DFT results

At the r2SCAN+rVV10 level, trigonal Hf2MoS8Ta (P3m1) shows a bulk modulus B_0 of 43 GPa.
At the PBEsol level, tetragonal ordered Mg0.2Cd0.8O (I4/m) (-1% uniaxial strain along [100]) shows a cell volume per atom of 12.3 Å³ per atom.
At the PBEsol level, tetragonal AuBa2In7 (P-4m2) (remark: doubtful) shows a density of states within about 0.2 eV of the Fermi energy of 0.355 states/eV per atom.
At the PBEsol level, trigonal Ba2SnTe3 (P-3m1) shows a formation energy of -1.22 eV/atom.
According to MVS, trigonal Cl6CsIrLi (P312) has a density of states within about 0.2 eV of the Fermi energy of 0.656 states/eV per atom, a spin polarization near the Fermi level of -98.16 % and a largest local magnetic moment (spin contribution) of 0.568 μB.
According to HSE06@PBE, tetragonal GaHf2O6Rb (P4/mmm) (+1.5% biaxial strain in the (110) plane) has a calculated minimum direct band gap of 3.524 eV.
According to PBEsol, CaC2 (I4/mmm) (-1.2% biaxial strain in the (110) plane) (remark: without LO-TO splitting) has a highest optical phonon frequency at Γ of 1874 1/cm. Measurements on unstrained CaC2 (I4/mmm) find a highest zone-centre phonon of 1858 cm⁻¹ (Raman).
At the r2SCAN level, rhombohedral VW (R-3m) shows a ρ of 13.00 g/cm3, a mean nearest-neighbour (NN) spacing of 2.640 Å, a lattice parameter a of 2.920 Å, a c of 12.19 Å and a minimum nearest-neighbour distance for W of 2.640 Å.
According to PBEsol, orthorhombic BeCdSe3Zn (Imm2) (-2.4% uniaxial strain along [010]) has a cell volume per atom of 21.9 Å³ per atom.
At the BLYP level, trigonal CdHg2Te3 (P-3m1) shows a formation energy of -0.22 eV/atom.
At the r2SCAN level, orthorhombic AgBiCsRb (Amm2) shows a bulk modulus B_0 of 14 GPa.
According to PET-OMat-S (machine-learned potential), hexagonal CaCd12Gd3 (P-6m2) has a G_Hill of 15.66 GPa, a Hill-averaged Young's modulus of 42.30 GPa, a single-crystal elastic constant C11 of 61.73 GPa, a single-crystal elastic constant C12 of 42.15 GPa, a single-crystal elastic constant C13 of 31.65 GPa and a single-crystal elastic constant C33 of 94.63 GPa.
At the HSE06 level, tetragonal Co4Ge6Ta (I-42m) (remark: doubtful: it includes the strain energy of another functional's geometry) shows a formation energy of 0.06 eV/atom.
At the r2SCAN level, cubic CoPt7 (Fm-3m) shows a cell volume per atom of 15.0 Å³ per atom.
At the r2SCAN-L level, trigonal F6NiRh (P312) shows a largest local magnetic moment (spin contribution) of 1.752 μB.
At the PBEsol level, Yb2NiPdSb2 (P-4m2) (on the lattice of Yb2PdPtSb2) (remark: doubtful: the cells may be in different spin or electronic states, so their differences needn't come from the stated change) shows a G_Hill of 32.96 GPa, a Hill-averaged Young's modulus of 84.52 GPa, a single-crystal elastic constant C11 of 105.1 GPa, a single-crystal elastic constant C12 of 46.44 GPa, a single-crystal elastic constant C13 of 39.85 GPa and a single-crystal elastic constant C33 of 119.7 GPa.
At the BLYP level, monoclinic S3Zr2 (C2/m) (-1.5% uniaxial strain along [100]) shows a calculated electronic band gap of 0.00 eV.
At the PET-OMat-S (machine-learned potential) level, monoclinic Au2CoCuSn2 (C2/m) shows a bulk modulus B_0 of 96 GPa.
According to LDA, Hg6S5Se (C222) (on the lattice of Cd6S5Se) has a calculated electronic band gap of 0.00 eV.
According to r2SCAN+rVV10, rhombohedral At2Pb (R-3m) has an electron effective mass of 0.22 m₀.
According to PBEsol, monoclinic Cd3S2Se4Zn3 (Pm) (+0.8% biaxial strain in the (001) plane) has a hole effective mass m_h* harmonically averaged over directions of 0.251 m₀, a strain energy E_s of 0.800 meV/atom and an average in-plane stress (tensile positive) of 0.821 GPa.
According to PBEsol, tetragonal Ca2O4Zr (I4/mmm) (remark: without LO-TO splitting) has a highest optical phonon frequency at Γ of 645 1/cm.
At the LDA level, Bi3SbS3Te3 (Pm) shows a calculated minimum direct band gap of 0.443 eV.
At the HSE06 level, anti-ThCr2Si2-type BiGd2O2 (+2% biaxial strain in the (001) plane, other dimensions held) shows a magnetic moment of 2.80 μ_B/atom.